Sr2H2O2ClBr [#156] by HSE06+BSE => reflectance at 589 nm 8.602 %, refractive index at 589 nm 1.830
C49 TiSi2 by PET-OMat-S (machine-learned potential) => volume 14.4 Å³ per atom [experiment: TiSi2 (Fddd): volume = 14.14 Å³/atom (diffraction)]
Cd3Hg3S4Se2 [#1], superlattice with a 1 + 1 repeat by r2SCAN meta-GGA => onset of strong absorption (10 per μm) 2.016 eV, reflectance at 589 nm 23.61 %, refractive index at 589 nm 2.783, refractive index at 193 nm 1.876, extinction coefficient at 193 nm 1.718
LiBa2CuO4 [P4/mmm] by HSE06 hybrid DFT => density 5.608 g/cm³, mean distance to the nearest neighbour 2.128 Å, lattice constant a 5.695 Å, lattice constant c 3.736 Å, mean distance from Ba to its 8 nearest neighbours 2.750 Å
Cu4SnGeS2Te4 [#25], superlattice with a 1 + 1 repeat by DFT-LDA => density of states within about 0.4 eV of the Fermi level 0.302 states/eV per atom
YScTi4Co2 [#2], superlattice with a 2 + 2 repeat by r2SCAN meta-GGA => density 5.161 g/cm³, mean distance to the nearest neighbour 2.464 Å, lattice constant a 5.963 Å, lattice constant b 6.275 Å, lattice constant c 7.751 Å, mean distance from Sc to its 2 nearest neighbours 2.670 Å
B4SbAsP2 [#6], superlattice with a 1 + 1 repeat by GFN1-xTB (tight binding) => mean electron mass 0.49 electron masses
PbSe2 [#140] by PET-MAD-S 1.6 (machine-learned potential) => volume 27.4 Å³ per atom
Sc2SiSe [Cmcm] by r2SCAN meta-GGA => density of states within about 0.4 eV of the Fermi level 0.466 states/eV per atom
NiTe, free-standing 2D crystal, bilayer, 0° twist, Te over deeper-lying Te by vdW-DF2 => density of states within about 0.2 eV of the Fermi level 0.993 states/eV per atom, binding energy of the two layers 0.388 J/m²
HfZrCuAgSn4 [#25], superlattice with a 1 + 1 repeat by PET-OMat-S (machine-learned potential) => shear modulus (Hill average) 40.69 GPa, Young's modulus (Hill average) 105.7 GPa, highest zone-centre vibration of the computed cell 181.8 cm⁻¹, Poisson's ratio (Hill average) 0.299, longitudinal speed of sound in a polycrystal 3.962 km/s, transverse speed of sound in a polycrystal 2.121 km/s
TaCoMo [#74], superlattice with a 1 + 1 repeat by GGA-PBEsol => mean distance from Co to its 6 nearest neighbours 2.485 Å
Cs3Rb3TeSe5 [#157], superlattice with a 1 + 1 repeat by mBJ (remark: doubtful) => hole mass (harmonic mean over directions) 2.961 m_e
SnGeSe4 [#17], superlattice with a 2 + 2 repeat by MACE-MPA-0+D3(BJ) (machine-learned potential) => bulk modulus 24 GPa
Ta4MoWFe2 [#123], superlattice with a 1 + 1 repeat by MACE-MPA-0 (machine-learned potential) => bulk modulus 274 GPa
Co2AlGaGe2 [Pmc21], 1 + 1 superlattice by PET-OMat-S (machine-learned potential) => bulk modulus 113 GPa
ScInTe2 [#160] by SG4 => volume 28.7 Å³ per atom
wurtzite ZnO [P63mc] by AFQMC => cohesive energy 3.815 eV/atom [experiment: cohesive energy = 173.8 kcal/mol (atomization energy per formula unit)]
WRu3Al2 [#65] by MS-B86bl => density of states within about 0.4 eV of the Fermi level 0.252 states/eV per atom
CsBaSb [#194] by r2SCAN meta-GGA => energy of formation -0.99 eV per atom
ZnSiSbAs [#5], superlattice with a 3 + 3 repeat by r2SCAN meta-GGA => mean electron mass 0.10 electron masses
Ti6O [#162] by r2SCAN meta-GGA (remark: doubtful: it includes the strain energy of another functional's geometry) => energy of formation -0.89 eV per atom
TaWS4 [R3m], 2 + 2 superlattice by HSE06+D3(BJ) => energy of formation -1.13 eV per atom
ZnAsP [#160] by MACE-MPA-0 (machine-learned potential) => energy of formation 0.18 eV per atom
Hf4C2TeSe [#160], superlattice with a 1 + 1 repeat by r2SCAN meta-GGA => volume 16.7 Å³ per atom
WMoAs2Br2 [P3m1] by HSE06+D3(BJ) => computed band gap 1.07 eV
TaWRh4Ni2 [#38], superlattice with a 1 + 1 repeat by HSE06 hybrid DFT => energy of formation -0.42 eV per atom
CdHgSe2 [#129], superlattice with a 2 + 2 repeat by CHGNet 0.3.0 (machine-learned potential) => volume 25.5 Å³ per atom
Sc3ZnN [#221] by r2SCAN-L => density of states within about 0.4 eV of the Fermi level 0.774 states/eV per atom
Ni4Au [#71] by MS-B86bl (remark: doubtful: it includes the strain energy of another functional's geometry) => energy of formation 0.07 eV per atom
TaNbFe4Pt2 [#123], superlattice with a 2 + 2 repeat by GGA-PBEsol => energy of formation -0.33 eV per atom
Mn3Ni [#187] by MACE-MPA-0 (machine-learned potential) => bulk modulus 166 GPa